Simulation summary

crystal, space group, experimental value, method, remark, theoretical band-gap energy [eV]
Rb2In4O7, No. 162, -, HSE, -, 3.0
Al15Ge16VO48, No. 149, -, HSE, -, 3.6
stannite CuZn2InS4, I-42m, -, an optimally tuned hybrid with spin-orbit coupling, -, 2.4
Ag16BiGa15Te8S24, No. 1, -, r²SCANh, -, 1.9
Zr2N, No. 136, -, HSE, -, 0.0
Cu2HgSiTe2S2, No. 5, -, HSE, -, 1.0
Li2Mn3I8, No. 166, -, HSE, -, 3.7
Ag2Hf(PO4)2, No. 147, -, r²SCANh, -, 4.3
Ag32Zr7TiSe32, I-42m, -, HSEsol, -, 1.8
PbMgCdO4, No. 74, -, HSE, -, 2.0
KNdTe2, R-3m, -, r²SCAN+rVV10, 4f levels left out, 1.5
sodium thiocyanate, No. 62, -, HSE, -, 5.3
AgP3Se6, R3, -, r²SCAN+D4, -, 1.3
CaCdTi2O6, No. 146, -, G0W0 with spin-orbit coupling, -, 5.3
ZrBe16Ge7Si8P32, No. 82, -, r²SCANh, -, 1.8
β-cadmium diphosphide, -, "band gap 2.02 eV (single crystal, 293 K)", HSE, -, 2.1
Sr3MgIrO6, R-3c, -, HSE, -, 1.4
Ti2NbAl, Cmcm, -, r²SCAN, -, 0.0
gallium(III) telluride, No. 9, "Ga2Te3 (sphalerite, F-43m): band gap 1.35 eV (298 K)", HSE, -, 1.4
Co2AsTe2, No. 194, -, r²SCAN, -, 0.0
NaSr7Rh8Te8O48, C2, -, HSE, -, 0.2
CoGa14AlO24, No. 1, -, HSE, -, 4.2
Zr4TiN5, C2/m, -, r²SCAN, -, 0.0
Cu2CdSnSeS3, No. 8, -, HSE, -, 1.0